Calculated properties

Gd2NCl2F (space group P-4m2) by PBE → net magnetic moment 0.00 μB/atom
Ti4Ca3F22 (space group P-4) by a learned potential, on a structure that the potential relaxed and DFT didn't → volume by a learned potential, on a structure that it relaxed and DFT didn't 16.95 Å³ per atom, formation energy by a learned potential, on a structure that it relaxed and DFT didn't -3.621 eV per atom, energy above rivals by a learned potential, on a structure that it relaxed and DFT didn't 134 meV per atom
OsO2 (space group Pa-3) by r²SCAN → density 12.71 g/cm³, energy above competing phases 75 meV/atom, cohesive energy 5.57 eV/atom, states at Fermi level 0.43 per eV per atom; vs measured: OsO2 (P42/mnm): cohesive energy 5.47 eV per atom (heats of formation); OsO2 (phase not stated): density 11.4 g/cm³ (tetragonal)
AlBaTlF6 (space group P4/nmm) by r²SCAN → formation energy -3.59 eV/atom
Li2NiF4 (space group Imma) by PBE → largest atomic moment 1.64 μB, magnetisation 0.00 T, lead of parallel spins over the best other order -2 meV per magnetic atom
FeSrBO4 (space group P63) by r²SCAN+U → volume 12.4 Å³/atom
MoMnSr2O5 (space group Ima2) by r²SCAN+U → calculated band gap 1.32 eV
Lu2CCl2 (space group R-3m) by r²SCAN+rVV10 → density 7.18 g/cm³, energy above competing phases -51 meV/atom, cohesive energy 5.78 eV/atom
MnLi2O3 (space group Immm) by r²SCAN → calculated least direct gap 1.72 eV; vs measured: MnLi2O3 (C2/m): optical gap 2.03 eV (roughly, at an unstated temperature, from the optical absorption edge)
Li3CN5 (space group Cmcm) by r²SCAN → formation energy -0.46 eV/atom
Ca3SbN (space group Pm-3m) by r²SCAN+rVV10 → volume 22.5 Å³/atom; vs measured: volume 22.87 Å³/atom (diffraction)
CrNaAs (space group P4/nmm) by r²SCAN → formation energy -0.44 eV/atom